Calculated properties

formula; space group; system; theory; result; lab value
BaSrSe2O8; P-3m1; -; r2SCAN+D3(BJ)-ATM; highest zone-centre vibration of the computed cell 922.4 cm⁻¹; -
rhombohedral Ca3La4O9; R32; -; GGA-PBEsol; volume 17.2 Å³/atom; -
rhombohedral BaTaN2; R-3m; -; PBEsol+SOC; "density of states within about 0.2 eV of the Fermi level 0.374 states/eV per atom; mean Fermi velocity 5.675 10⁵ m/s"; -
Ba3PbZr2O9; P-3m1; -; GGA-PBEsol; volume 14.9 Å³/atom; -
BaCaS2; R-3m; -; vdW-DF-cx; computed band gap 2.03 eV; -
tetragonal BSi2As; I-42d; (001) plane strained biaxially by +0.75%; r²SCAN; "energy relative to the unstrained cell 1.347 meV/atom; mean in-plane stress, positive in tension 1.739 GPa"; -
hexagonal Y2S; P6_3mc; with the lattice vectors of Sc2S; GGA-PBEsol; "density of states within about 0.2 eV of the Fermi level 0.595 states/eV per atom; Drude plasma energy (mean over directions) 2.366 eV; Drude plasma energy (in the basal plane) 2.595 eV; Drude plasma energy (along c) 1.824 eV; resistivity times mean free path, ρλ (mean over directions) 28.87 10⁻¹⁶ Ω m²; resistivity times mean free path, ρλ (in the basal plane) 24.35 10⁻¹⁶ Ω m²"; -
orthorhombic CsAg2Cl3; Immm; -; SevenNet-0+D3(BJ) (machine-learned potential); lowest optical phonon at the zone centre (negative if imaginary) 24.18 cm⁻¹; -
Sr3Fe2O5; Immm; at 4 GPa; HSE06; largest spin moment on one atom 3.540 μB; Sr3Fe2O5 (Immm) at ambient pressure: ordered moment = 2.76 μB (for Fe, 1.4 K, neutron powder diffraction)
RbKPtC2; P3m1; -; PET-MAD-S 1.6 (machine-learned potential); "shear modulus (Hill average) 18.24 GPa; Young's modulus (Hill average) 47.84 GPa; elastic constant C11 47.53 GPa; elastic constant C12 26.12 GPa; elastic constant C13 4.54 GPa; elastic constant C33 292.1 GPa"; -
rock-salt AgCl; -; -; LDA; computed band gap 0.61 eV; band gap = 3.0 eV
rhombohedral SrHfO3; R-3; -; TPSSh; volume 14.8 Å³/atom; -
tetragonal Ta2Ge; I4/mmm; -; LDA (VWN); "density of states within about 0.2 eV of the Fermi level 0.502 states/eV per atom; mean Fermi velocity 5.244 10⁵ m/s"; -
tetragonal In5As4Sb; I-4m2; uniaxial [001] strain of +0.8%; r²SCAN; "energy relative to the unstrained cell 0.295 meV/atom; uniaxial stress, positive in tension 0.395 GPa"; -
pyrite-type GeN2; -; under 20 GPa; GGA-PBEsol; "lowest optical phonon at the zone centre (negative if imaginary) 229.9 cm⁻¹; mean electronic relative permittivity 6.784; long-wavelength refractive index (mean over directions) 2.604; birefringence (extraordinary less ordinary index) 0.000"; -
CaCu2Sn; P4/mmm; -; GGA-PBEsol; "elastic constant C13 50.14 GPa; elastic constant C33 102.8 GPa; elastic constant C44 30.64 GPa; Drude plasma energy (mean over directions) 7.203 eV; Drude plasma energy (in the basal plane) 5.882 eV; Drude plasma energy (along c) 9.297 eV"; -
tetragonal CaRhN; P4_2/mmc; -; GGA-PBEsol; "elastic constant C33 78.09 GPa; elastic constant C44 42.53 GPa; Poisson's ratio (Hill average) 0.285; longitudinal speed of sound in a polycrystal 5.711 km/s; transverse speed of sound in a polycrystal 3.131 km/s; elastic Debye temperature 416.1 K"; -
B20 MnSi; -; +2.25% biaxial (001) strain at constant perpendicular cell length; LDA; net magnetic moment 0.91 μB/atom; unstrained MnSi (P213): saturation moment per atom = 0.2 μB (magnetization measurement)
rhombohedral LaFeO3; R-3c; (0001) plane strained biaxially by -1.2%; r²SCAN; "density of states within about 0.2 eV of the Fermi level 0.235 states/eV per atom; spin polarisation near the Fermi level -17.73 %; largest spin moment on one atom 3.978 μB; energy relative to the unstrained cell 4.025 meV/atom; mean in-plane stress, positive in tension -3.877 GPa"; unstrained LaFeO3 (Pnma): ordered moment = 4.6 μB (for Fe)
cubic CaGeF6; Fm-3m; -; GGA-PBEsol; static dielectric constant 4.8; -
tetragonal Al2CO; P-4m2; -; GGA-PBEsol; "lowest optical phonon at the zone centre (negative if imaginary) 300.2 cm⁻¹; mean lattice thermal conductivity at 300 K 54.34 W/(m K); lattice thermal conductivity across the c axis at 300 K 61.27 W/(m K); lattice thermal conductivity along the c axis at 300 K 40.47 W/(m K); mean lattice thermal conductivity at 300 K with a single isotope of each element 54.44 W/(m K)"; -
MoRu; Pmmn; -; HSE06; "density of states within about 0.2 eV of the Fermi level 0.628 states/eV per atom; mean Fermi velocity 5.772 10⁵ m/s"; -
chalcopyrite CdSnAs2; -; (110) plane strained biaxially by -0.8%; LDA; lowest optical phonon at the zone centre (negative if imaginary) 42.19 cm⁻¹; -
monoclinic Si2Te3S; C2; -; GGA-PBEsol; volume 29.8 Å³/atom; -